Zr2AuAg [Pmmm]
functional: HSE
remark: doubtful: it relaxed to a cell whose proportions differ from the given one's by over 8%
theoretical electronic band gap: 0.00 eV

SrBiBS4 [C2/m]
functional: r²SCAN
theoretical electronic band gap: 2.12 eV

HfZrMoTe6 [P3m1]
functional: DFT-LDA
atomic volume: 25.9 Å3/atom

InGaS2 [R3m], -1% biaxial strain in the (0001) plane
functional: PBEsol on HSE06 bands with spin–orbit coupling
orientation-averaged electron mobility at room temperature: 450.0 cm²/(V s)
electron mobility at room temperature averaged over directions in the strained plane: 444.6 cm²/(V s)
μn (300 K, normal to strain plane): 460.9 cm²/(V s)
directionally averaged hole mobility at room temperature: 57.43 cm²/(V s)
300 K average hole mobility in the plane of the applied strain: 15.06 cm²/(V s)
hole mobility perpendicular to the strained plane at room temperature: 142.2 cm²/(V s)

Sr2AuAs [Fm-3m]
functional: PBEsol+D3
atomic volume: 26.0 Å3/atom

AgIn2Sn [Cm]
functional: BEEF-vdW
remark: doubtful
D(E) averaged from about 0.2 eV below to about 0.2 eV above EF: 0.446 states/eV per atom

TaRh2Al [P4/mmm]
functional: r²SCAN
lowest zone-centre optic mode frequency (negative when imaginary): 132.1 1/cm

BaMn2Bi2 [I4/mmm], at 1 GPa
functional: HSE
atomic volume: 29.9 Å3/atom

La4S2TeSeH4 [C2/m]
functional: HSE
theoretical electronic band gap: 2.73 eV

B2AsP [Cm]
functional: PET-OMAD-S (machine-learned potential)
atomic volume: 12.6 Å3/atom

NiSi [P63/mmc]
functional: PET-OMat-S (machine-learned potential)
atomic volume: 12.8 Å3/atom
expt.: NiSi (Pnma): volume = 12.15 Å³/atom (diffraction)

La3In2Ge [P-3m1]
functional: HSE
D(E) averaged from about 0.2 eV below to about 0.2 eV above EF: 0.376 states/eV per atom

CsSbSe2 [R3m]
functional: r²SCAN
formation energy from the elements: -0.75 eV/atom

Hf7Ir [I4/mmm]
functional: r²SCAN
lowest zone-centre optic mode frequency (negative when imaginary): 58.09 1/cm

AuAg2Sn [I-4m2]
functional: PET-OMat-S (machine-learned potential)
GH: 14.57 GPa
E_Hill: 41.14 GPa
elastic stiffness coefficient c11: 96.13 GPa
elastic stiffness coefficient c12: 57.53 GPa
elastic stiffness coefficient c13: 74.12 GPa
elastic stiffness coefficient c33: 100.6 GPa

TiWCN [Pmn2_1]
functional: HSE
theoretical electronic band gap: 0.00 eV

LaInO3 (lanthanum indium oxide) [P6_3/mmc], +1.2% biaxial strain in the (0001) plane
functional: PET-OMat-S (machine-learned potential)
atomic volume: 16.2 Å3/atom
expt.: unstrained LaInO3 (Pnma): volume = 13.97 Å³/atom (295 K, diffraction)

CrNb2CN2 [Immm], -3% biaxial strain in the (010) plane
functional: r²SCAN
atomic volume: 9.9 Å3/atom

Zr3Ti2Zn [P4/mmm]
functional: HISS
theoretical electronic band gap: 0.00 eV

CsVF3 [Pm-3m]
functional: HISS
net magnetic moment μ: 0.00 μB/atom

In2AlBSb4 [Amm2]
functional: PET-OMAD-S (machine-learned potential)
atomic volume: 28.4 Å3/atom

TiSnS2Te2 [P3m1]
functional: r²SCAN+D3(BJ)
lowest zone-centre optic mode frequency (negative when imaginary): 23.72 1/cm

Ta2NiIrPt2Zn2 [C222], +1.6% biaxial strain in the (001) plane
functional: r²SCAN
D(E) averaged from about 0.2 eV below to about 0.2 eV above EF: 0.582 states/eV per atom
strain energy Es: 9.393 meV per atom
avg. in-plane stress (+ = tension): 6.429 GPa

Ba2GaO4 [I4/mmm]
functional: GGA-PBEsol
bulk modulus B: 98 GPa